Calculated properties

MgMo3S4 (P-1) was studied in AMSET (on r2SCAN's bands), where its electron mobility μn in the solar cell equals 32.8 cm²/(V s) and its hole drift mobility in the PV cell equals 14.4 cm²/(V s).
Within r2SCAN+rVV10, the (110) surface of zinc-blende GaSb (F-43m) is found to have a VBM depth below vacuum of 4.68 eV. Experimentally, it has an ionisation energy of 4.91 eV ((110) face).